First-principles data

formula; space group; theory; average volume per atom [Å³ per atom]; measured
Al2TaO5; Pnnm; r²SCAN; 12; -
HfZrSnO5; P21/c; r2SCAN+rVV10; 13; -
B2O2S; R32; r2SCAN+rVV10; 17; -
LiInTh2N4; Cmmm; r²SCAN; 15; -
BF3; P212121; r2SCAN+rVV10; 12; BF3 (P-1): volume 14.54 Å³/atom (diffraction)
CrVO3; R-3; r2SCAN+U; 10; -
YCrMoN4; P2/m; r²SCAN; 13; -
Cu6In; R-3m; r²SCAN; 13; -
AgMnSbO4F2; P21/c; r2SCAN+U+rVV10; 12; -
Cr2NbO6; P-421m; r2SCAN+U; 10; -
TaAs; I41md; r2SCAN+rVV10; 17; -
BiPuO4; R-3m; HSE06; 13; -
CSb3; C2/m; r2SCAN+rVV10; 26; -
SnNbF6; Immm; r2SCAN+rVV10; 14; -
Pb2ZrO5; P-1; r2SCAN+rVV10; 14; -
La2VTe4; P21/m; r2SCAN+rVV10; 31; -
Sr2LaScO5; P-421m; r²SCAN; 15; -
Rh4SbTe3; Pm; r²SCAN; 21; -
Ca2ZrO3; I4/mmm; r²SCAN; 13; -
CaMgO2; C2/c; r2SCAN+U; 12; -
VSbO4Se; P21; r2SCAN+U+rVV10; 15; -
Co2PdS4; Imma; GGA-PBEsol; 15; -
BaMo2TcO9; P-3m1; r2SCAN+U; 13; -
Cu3SiO5; I-42m; r²SCAN; 12; -
Ca5P8; C2/m; r²SCAN; 22; -
SiP2O7; P-1; r²SCAN; 10; SiP2O7 (P21/c): volume 10.88 Å³/atom (diffraction)
Co3ZnC; Pm-3m; r²SCAN; 10; -
Si3B10C; Cm; r2SCAN+rVV10; 10; -
Mg2CoSe3; Pmn21; r2SCAN+rVV10; 20; -
BaNiAlSi2; P-3m1; r²SCAN; 20; -
In5As4P; C2; r2SCAN+rVV10; 28; -
BiNbSb2Te6; C2/m; r2SCAN+rVV10; 33; -